DFT results

With TM, we obtain for the (100) facet of Mg2Cd3Te5 (magnesium cadmium telluride) in Imm2 (9.2 Å film) a calculated band gap E_g of 2.07 eV. In the lab, Cd0.6Mg0.4Te (alloy, F-43m) shows a band gap of 2.35 eV (film, 5 K). Calculations on the (110) surface of AgAt in F-43m (14.1 Å film) with WC (remark: doubtful: the cells may differ in a second way, such as a distortion that only some of them made, so their differences needn't come from the stated change) yield a calculated band gap E_g of 0.88 eV. With DFT-HSE06, we obtain for the (110) surface of In2F3 in C2/m (8.2 Å film) a calculated band gap E_g of 2.52 eV. Calculations on the (001) surface of K2NiF4-type Ca2SiO4 in I4/mmm (17.4 Å film) with DFT-HSE06 yield a calculated band gap E_g of 4.09 eV. With LDA (VWN), we obtain for the (110) surface of ScNi5Al4 in P4/mmm (4.1 Å film) a calculated band gap E_g of 0.00 eV. With DFT-HSE06, we obtain for the (001) surface of SrPd4Bi2 in P42/mnm (10.9 Å film) a calculated band gap E_g of 0.00 eV. Calculations on Al5As3Sb2 in Cm with DFT-HSE06 yield a calculated band gap E_g of 1.68 eV. Calculations on GeSi3C3Sn in Amm2 with HISS yield a calculated band gap E_g of 0.00 eV.